Calculated properties

PBE run on Si4Ge3C [Pm] finished: volume per atom = 18.8 Å³/atom
PBE run on rock-salt AgCl [Fm-3m], Hg substituting for Ag, 12.5% Hg finished: cell length a = 5.663 Å, average distance from the impurity site to the 6 nearest atoms = 2.965 Å, atomic volume change ΔΩ/Ω0 = 3.102 %
PBEsol run on GaInO3 [R3c], Mo substitutional on In (Mo_In), 12.5% Mo substitution (remark: doubtful) finished: largest local spin magnetic moment μ_spin = 1.535 μ_B
HSE06@PBE run on ZnSnO3 [C2/m], (100) surface, 6.3 Å film finished: IP = 7.62 eV
LDA run on TiB (001) [Pnma], 9.1 Å thick film finished: density of states N(E) averaged over approximately EF ± 0.2 eV = 0.745 states/eV per atom
RPBE run on Cd4TeS3 [P-43m] finished: Debye temperature ΘD from the average sound velocity = 181.9 K
PBE+D3(BJ) run on rhombohedral Sb2Se3 [R-3m], 2D form, 1L finished: ΔEf = -0.20 eV atom⁻¹
PBE run on antifluorite Mg2Ge (remark: doubtful: the gap is so narrow that the bands may be crossed or inverted) finished: calculated band gap = 0.14 eV; vs expt.: band gap = 0.54 eV (antifluorite, 298 K, indirect)
LDA run on SnGeS2Se2 [Pm], 2D form, 1L finished: calculated band gap = 0.29 eV
PBE run on GeSb2STe3 [R3m] (remark: doubtful: it includes the strain energy of another functional's geometry) finished: ΔEf = -0.10 eV atom⁻¹
LDA run on Al3Ga2InSb6 (100) [C2], 20.0 Å thick film finished: electron affinity = 4.29 eV
r2SCAN run on RuNbBa2O6 [Fm-3m], La substitutional on Ba (La_Ba), on 1 of 8 sublattice sites (remark: doubtful: it includes the strain energy of another functional's geometry) finished: substitution energy = -1.25 eV
r2SCAN run on AlB3N2P2 [Imm2] finished: me* = 0.63 m0
PBE+D3(BJ) run on Sb2Se2Te [R3m], 2D form, 3-layer stack finished: cleavage energy Ecl = 0.49 J/m²
PBE run on PdIrGe (100) [P4/nmm], 9.7 Å thick film finished: E_vac − EF = 4.91 eV
PBE run on VTiO4 (100) [I-4m2], 7.5 Å thick film (remark: doubtful: it includes the strain energy of another functional's geometry) finished: surface formation energy = 0.48 J/m²
PBEsol run on β-Ge3N4 [P6_3/m] finished: volume per atom = 12.4 Å³/atom
PBEsol run on Ti3SeS2 [Cm] finished: volume per atom = 15.0 Å³/atom
PET-OMat-S (machine-learned potential) run on Pt5InPb [P4/mmm], neutral In vacancy, 28-atom cell, from the pure elements finished: energy of formation = 2.30 eV
PBEsol run on BaNi2As2 [C2/m], (001) surface, 3.9 Å film finished: density of states N(E) averaged over approximately EF ± 0.2 eV = 0.478 states/eV per atom
PBE+D3(BJ) run on Al2GaN3 (010) [Imm2], 9.4 Å thick film finished: surface formation energy = 2.70 J/m²
HSE06@PBE run on alpha-cristobalite SiO2 (001) [P4_32_12], 8.8 Å thick film finished: calculated minimum direct energy gap = 5.621 eV; vs expt.: bulk SiO2 (P42/mnm): optical gap = 8.75 eV (single crystal, 290 K, optical absorption threshold)
r2SCAN run on B2 OsZr, Co substitutional on Os (Co_Os), 12.5% Co substitution finished: spin polarization near the Fermi level = 39.07 %, total spin magnetic moment of the cell = 1.249 μ_B, largest local spin magnetic moment μ_spin = 1.593 μ_B
PET-MAD-S 1.6 (machine-learned potential) run on HgCd2S2Se [P3m1], neutral interstitial H atom (H_i), vs. pure elements, 24 atoms/cell finished: energy of formation = 0.68 eV